| formula | symmetry | system | method | plasma energy of the free electrons [eV] | experiment |
|---|---|---|---|---|---|
| Sc4SbSeBr4 | P2/m | - | r²SCAN, from the optical spectrum | 2.69 | - |
| Hf4C3 | C2/m, monoclinic | wavelength: 3000, thickness: 10 | r²SCAN, from the optical spectrum | 3.92 | - |
| 1T-tantalum disulfide | - | - | r²SCAN, from the optical spectrum | 4.82 | TaS2 (P63/mmc): plasma energy 2.98 eV (single crystal, in the basal plane, in-plane reflectivity) |
| Mg3TaO2N2 | P4/mmm, tetragonal | - | r²SCAN, from the optical spectrum | 4.78 | - |
| Ba3Bi2O | Cmcm | - | r²SCAN+rVV10, from the optical spectrum | 3.64 | - |
| Na5Ca3SbN | P4mm, tetragonal | wavelength: 800, thickness: 10 | r²SCAN, from the optical spectrum | 2.67 | - |
| Ca4AgO5 | I4/m, tetragonal | - | r²SCAN, from the optical spectrum | 2.07 | - |
| ordered LiIn0.5Al0.5 | R-3m, rhombohedral | - | r²SCAN, from the optical spectrum | 2.60 | - |
| CaAlN | P4/nmm, tetragonal | - | r²SCAN, from the optical spectrum | 4.85 | - |
| Mg4Hg2Si | P4/mmm, tetragonal | - | r²SCAN, from the optical spectrum | 5.46 | - |
| Ti5N6 | C2/m | - | r²SCAN, from the optical spectrum | 4.43 | - |
| FeCoSi4 | R-3m, rhombohedral | - | r²SCAN, from the optical spectrum | 4.83 | - |